Computed values

Within r2SCAN meta-GGA, monoclinic rubidium molybdate is found to have an E_form of -2.3 eV per atom. In experiments on it, the formation enthalpy is -1493.7 kJ/mol. Cs2CdH4 (I4/mmm) was studied in r²SCAN+rVV10, where its E_form equals -0.2 eV per atom. Within r²SCAN+rVV10 with independent particles and HSE06's gap, at long wavelengths, sodium stannite (P212121) is found to have a long-wavelength birefringence in the independent-particle approximation of 0.119 and a long-wavelength refractive index (IPA) of 2.02. rubidium tin trichloride (Cmcm) was studied in r²SCAN+rVV10, where its calculated band gap E_g equals 2.5 eV. ThGa2 (I41/amd) was studied in r²SCAN+rVV10, where its V/N equals 22 Å³ per atom. In experiments on it, the volume is 21.95 Å³/atom (diffraction). Sr3SnSe2S2 (Fmm2) was studied in a calculation of effective masses (r²SCAN on HSE06's structure, without spin-orbit coupling), where its magnitude of the exchange splitting of the valence band edge equals 0.00 eV and its average effective mass of the heavier carrier (r2SCAN) equals 0.27 m0. marcasite-type ruthenium diphosphide was studied in r2SCAN meta-GGA (remark: without LO-TO splitting), where its ω_max(Γ) equals 507 cm-1. Within r2SCAN meta-GGA, NiHg2In2 (Pn-3m) is found to have a calculated band gap E_g of 0.0 eV. Within r²SCAN+rVV10, ScTiNCl2 (P3m1) is found to have a V/N of 16 Å³ per atom. Within rev-vdW-DF2, Sn2SF2 (C2/m) is found to have a volumetric mass density of 4.92 g/cm3. Within r2SCAN meta-GGA, LiPdTe (F-43m) is found to have an E_form of -0.7 eV per atom. Within Boltzmann transport at a constant relaxation time (r²SCAN's bands fitted to HSE06's, with spin-orbit coupling), RbKCu2H4 (P2/c) is found to have a power factor S²σ at optimal electron doping at 600 K for a relaxation time of 10 fs of 16.6 μW/(cm K²), a maximum n-type power factor along the best axis at 600 K (τ = 10 fs) of 26.6 μW/(cm K²), a maximum p-type power factor at 600 K (τ = 10 fs) of 38.0 μW/(cm K²), a maximum p-type power factor along the best axis at 600 K (τ = 10 fs) of 106.7 μW/(cm K²), a conductivity effective mass m*_c at 600 K for an electron concentration of 10²¹ cm⁻³ of 0.56 m0 and a Seebeck coefficient at 600 K and an electron concentration of 10²¹ cm⁻³ in the constant relaxation time approximation of -38 μV K⁻¹.